Task: estimate the r2SCAN result for anatase (titanium dioxide) (+1.5% biaxial strain parallel to (100)).
Answer: c lattice constant 9.727 Å, D_calc 3.813 g/cm^3, mean NN distance 1.933 Å, distance from titanium to the closest atom in its first coordination shell 1.920 Å, longest Ti–neighbour distance in the first coordination sphere 2.032 Å and strain along the (100) plane normal -1.274 %
Measurements on unstrained TiO2 (anatase, I41/amd) find c = 9.53 Å and a density of 3.84 g/cm³ (theoretical density).

Task: estimate the PBEsol result for cubic lanthanum aluminate (space group Pm-3m, no. 221) (-2% biaxial strain parallel to (111)).
Answer: mean atomic volume 10.4 Å3/atom
Measurements on unstrained LaAlO3 (Pm-3m) find a volume of 11.11 Å³/atom (diffraction).

Q: What does r2SCAN+rVV10 give for antiperovskite Ca3SnO (space group Pm-3m) (remark: doubtful: the gap is so narrow that the bands may be crossed or inverted)?
A: The calculated minimum direct energy gap is 0.113 eV.

Q: What does SevenNet-0 (machine-learned potential) give for cubic Ba4Bi3 (space group I-43d, no. 220)?
A: The formation energy is -1.02 eV per atom.